Simulation summary

Sn3C5 (P-43m)
functional: HSE06 hybrid DFT
remark: doubtful
theoretical direct band gap: 0.954 eV

Ir3Ga (Cmmm)
functional: r2SCAN meta-GGA
volumetric mass density: 18.94 g/cm^3
mean nearest-neighbor separation: 2.697 Å
a: 5.527 Å
unit-cell parameter b: 7.460 Å
unit-cell parameter c: 2.749 Å
Ga-site bond length averaged over the 12 nearest neighbours: 2.717 Å

MgZrPdAg (F-43m)
functional: DFT-LDA
formation enthalpy: -0.4 eV atom⁻¹

RuCu3 (Pm-3m)
functional: DFT (PBEsol)
average volume per atom: 12 Å³/atom

K2NiF4-type Ba2ZrO4
functional: SOGGA
lowest Γ-point phonon frequency excluding acoustic modes (imaginary reported as negative): 78.21 1/cm
⟨ε∞⟩: 4.610
directionally averaged long-wavelength refractive index: 2.147
double refraction (ne − no): 0.038

ordered Si0.75Ge0.25 (Fm-3m)
functional: HSE03
remark: doubtful: the k-mesh, or the interpolation on it, may be too coarse
N(E) within ~0.2 eV of EF: 0.436 states/eV per atom
average vF: 16.17 10⁵ m/s

ZrGaAl2 (I4/mmm), at 5 GPa
functional: DFT (PBEsol)
N(E) within ~0.2 eV of EF: 0.304 states/eV per atom
average vF: 6.701 10⁵ m/s

CdSnF6 (Fm-3m), at 16 GPa
functional: DFT (PBEsol)
static k value: 10

GdCu2In (Fm-3m)
functional: r2SCAN meta-GGA
average volume per atom: 18 Å³/atom
experimental value: volume 18.31 Å³/atom (diffraction)

ordered SnSe0.5Te0.5 (Pmmn)
functional: r2SCAN+SOC
average volume per atom: 30 Å³/atom

Y2Hf2GeSi (P4mm)
functional: r2SCAN meta-GGA
N(E) within ~0.2 eV of EF: 0.693 states/eV per atom
orientationally averaged unscreened plasma frequency: 2.769 eV
intraband plasma energy for polarisation parallel to the c axis: 1.522 eV
⟨ρλ⟩ (orientational average): 22.24 10⁻¹⁶ Ω m²
in-plane ρ0 × λ (⊥ c): 16.65 10⁻¹⁶ Ω m²
c-axis resistivity–mean free path product: 67.89 10⁻¹⁶ Ω m²

BaSnWO6 (P312)
functional: DFT-LDA
theoretical direct band gap: 2.418 eV

Sr2In2O5 (P4/mmm)
functional: MACE-MPA-0 (machine-learned potential)
average volume per atom: 16 Å³/atom
experimental value: Sr2In2O5 (Ima2): volume 15.46 Å³/atom (diffraction)

Ruddlesden-Popper Sr3Fe2O6, [001]–[110] shear strain: +4.5%
functional: r2SCAN meta-GGA
remark: not the ground state
N(E) within ~0.4 eV of EF: 0.166 states/eV per atom
electron spin polarization in an energy window around EF: -50.48 %
highest spin moment of any atom: 3.729 μ_B
energy relative to the unstrained structure: 5.084 meV per atom
shear stress τ: 2.616 GPa

Fe2Al3 (P-3m1)
functional: PET-OMat-S (machine-learned potential)
average volume per atom: 14 Å³/atom

L10 FePt (P4/mmm)
functional: PET-OMat-S (machine-learned potential)
remark: without LO-TO splitting
highest-frequency Γ mode without LO–TO splitting: 219 1/cm

FrNS3 (R3m)
functional: r2SCAN meta-GGA
remark: without LO-TO splitting
highest-frequency Γ mode without LO–TO splitting: 811 1/cm

ZrNi2Si2 (I4/mmm), (110) in-plane biaxial strain of -1.5%
functional: GAM
lowest Γ-point phonon frequency excluding acoustic modes (imaginary reported as negative): 228.1 1/cm

MnTe5 (P2/m)
functional: HSE06 hybrid DFT
N(E) within ~0.4 eV of EF: 0.274 states/eV per atom
highest spin moment of any atom: 4.490 μ_B

Li5NBr2 (Immm)
functional: HSE06 hybrid DFT
theoretical Eg: 3.3 eV

RbAuSeTe2 (C2/c)
functional: HSE06 hybrid DFT
theoretical Eg: 1.3 eV

NbW3Ni2Al6 (R3m)
functional: PET-OMat-S (machine-learned potential)
vt (polycrystal): 3.507 km s⁻¹
Debye characteristic temperature from elastic data: 477.7 K

Co2HfGa (P4/mmm), (001) in-plane biaxial strain of -3%
functional: MACE-MPA-0 (machine-learned potential)
energy relative to the unstrained structure: 14.45 meV per atom
mean biaxial stress (tension positive): -5.758 GPa

K4H2ClBr (P2/m), biaxially strained by +3% in the (001) plane, cell otherwise fixed
functional: HSE06 hybrid DFT
lowest Γ-point phonon frequency excluding acoustic modes (imaginary reported as negative): 51.87 1/cm